First-principles data

Task: estimate the PBE+D3(BJ) result for WMoS4 (space group P-3m1) (+1% biaxial strain in the (0001) plane, other dimensions held) (remark: without LO-TO splitting).
Answer: highest Γ-point phonon frequency 463 cm-1

Task: estimate the DFT-PBE result for Ag2Cu7Sn2Sb (space group P3m1).
Answer: D(E) averaged from about 0.4 eV below to about 0.4 eV above E_F 0.242 states/eV per atom

Task: estimate the DFT-PBEsol result for Nb2TaN3 (space group P-6m2) (on the lattice of Nb2VN3).
Answer: D(E) averaged from about 0.4 eV below to about 0.4 eV above E_F 0.129 states/eV per atom

Q: What does rev-vdW-DF2 give for SbScO3 (space group P4mm)?
A: The electron effective mass m* is 0.31 m_0.

Q: What does rigid-ion Morse (force field) give for Mg6ZnO7 (space group C2/m) (+1% biaxial strain in the (100) plane)?
A: The volume is 9.6 Å^3/atom.

Q: What does SCAN give for Pd3Au3Sn2 (space group Pmm2) (at 12 GPa)?
A: The theoretical bandgap energy is 0.00 eV.

Task: estimate the DFT-r2SCAN result for Hg3Cd3STe5 (space group Pmmm) (at 1.5 GPa).
Answer: unit cell dimension a 4.152 Å, lattice constant b 6.019 Å, c-axis lattice parameter 12.61 Å, mass per unit volume 8.475 g/cm³, mean nearest-neighbor separation 2.903 Å and shortest center-to-vertex distance in the Cd coordination polyhedron 2.744 Å

Task: estimate the DFT-PBEsol result for In4GaP2As3 (space group Imm2) (+3% biaxial strain in the (100) plane, other dimensions held).
Answer: strain-induced change in total energy 20.20 meV per atom and ⟨σ_∥⟩ (tension positive) 3.800 GPa

Q: What does WC give for NbZr3N4 (space group Cmmm) (+6.75% shear strain between [001] and [100])?
A: The D(E) averaged from about 0.2 eV below to about 0.2 eV above E_F is 0.396 states/eV per atom.

Q: What does PBE0@PBE give for Zr2SnSiO8 (space group Pmmm)?
A: The theoretical minimum direct band gap is 4.296 eV.

Q: What does DFT (LDA) give for Co4GaGe3 (space group R3) (+1% biaxial strain in the (11-20) plane)?
A: The theoretical bandgap energy is 0.00 eV.

Task: estimate the revPBE result for Co4AgCu3 (space group I4/mmm) (+2.4% uniaxial strain along [001]).
Answer: D(E) averaged from about 0.2 eV below to about 0.2 eV above E_F 0.917 states/eV per atom, spin polarization near the Fermi level -67.54 % and max. atomic spin moment m_s 1.794 Bohr magnetons

Q: What does DFT-PBE give for CdZnS2 (space group Ima2)?
A: The theoretical bandgap energy is 1.34 eV.

Q: What does SevenNet-0 (machine-learned potential) give for ordered Al0.5Ga0.5As (space group P-3m1) (remark: doubtful: it includes the strain energy of another functional's geometry)?
A: The formation energy is -0.02 eV/atom.

Task: estimate the revPBE result for hexagonal close-packed Y.
Answer: volume 33.6 Å^3/atom
When it is measured, the volume is 33.79 Å³/atom (diffraction).

Q: What does DFT-PBE give for Cs2NaYCl6 (space group Fm-3m) (remark: doubtful)?
A: The direction-averaged hole mass m_h (harmonic mean) is 1.973 m_0.